First-principles data

Ba1 Br6 La1 Na1 in P3 by HSE06 hybrid DFT -> theoretical Eg 5.19 eV
LaSiO in C2/m, on the lattice of GdSiO by HSE06 hybrid DFT -> theoretical Eg 0.87 eV
Ni2Cu2Zn in R-3m by HSE06 hybrid DFT -> theoretical Eg 0.00 eV
Ag1 Au1 In2 Te4 in I-4 by r2SCAN0 -> theoretical Eg 1.25 eV
ordered SnSe0.25S0.75 in Pm, (010) in-plane biaxial strain of -1.2% by HSE06 hybrid DFT -> theoretical Eg 0.77 eV; vs expt.: SnSe0.25S0.75 (alloy, orthorhombic, Pnma): smallest direct gap 1.2 eV (film, UV-Vis transmission)
VSn3S7Se in P3m1, -1% biaxial strain in the (0001) plane by PBEsol+DMFT -> theoretical Eg 0.00 eV
ScCoC2 in Amm2 by HSE06 hybrid DFT -> theoretical Eg 0.00 eV
ScAl6GaN8 in P3m1, +2.4% uniaxial strain along [0001] by DD-RSH-CAM -> theoretical Eg 4.56 eV
C6H3F3 in C2/c, at 3 GPa by r2SCAN+D3(BJ) -> theoretical Eg 4.55 eV
CrFe2Te4 in C2/m by PBEsol+DMFT -> theoretical Eg 0.00 eV
CdOsCl6 in R-3 by r2SCAN meta-GGA -> theoretical Eg 0.00 eV
Cd1 Hg2 Mg1 Se4 in P3m1 by PBEsol0 -> theoretical Eg 1.11 eV
In1 Sc1 Se3 in R3m, same cell size and shape as YInSe3 by r2SCAN+rVV10 -> theoretical Eg 1.07 eV
Al1 Mg2 Pd1 in P4/mmm, -3.6% strain along the [100] axis, no transverse cell relaxation by WC -> theoretical Eg 0.00 eV
C2H4As4 in Cc by TPSSh -> theoretical Eg 2.19 eV
Ag1 Ga5 in I4/mcm by DFT (PBEsol) -> theoretical Eg 0.00 eV
Li1 Nb1 Se3 in R-3 by HSE06 hybrid DFT -> theoretical Eg 1.24 eV
ZrTiFe2Ir2Ga2 in P-4m2, P-4m2 order with 100% unlike pairs by MS2 -> theoretical Eg 0.58 eV
Sb2 Te3 in P-3m1, +1% [1-100] uniaxial strain by HSE06+D3 -> theoretical Eg 0.58 eV; vs expt.: Sb2 Te3 (phase not stated): band gap 0.3 eV (approximate value, p-type)
MnFe4Pt3 in Pm, -2% biaxial strain in the (001) plane by HSE06 hybrid DFT -> theoretical Eg 0.00 eV
Al6 As2 P1 Sb3 in P1, same cell size and shape as Ga6PAs2Sb3 by GW (G₀W₀@r2SCAN) -> theoretical Eg 1.48 eV
Hf4 O11 Sr4 in Amm2, same cell size and shape as Sr4Ti4O11 by HSE06 hybrid DFT -> theoretical Eg 1.74 eV
Cu2 Ge1 P1 Sc1 in I4mm by HSE06 hybrid DFT -> theoretical Eg 0.00 eV
K1 O2 Yb1 in R-3m by DD-RSH-CAM (remark: 4f levels left out) -> theoretical Eg 7.22 eV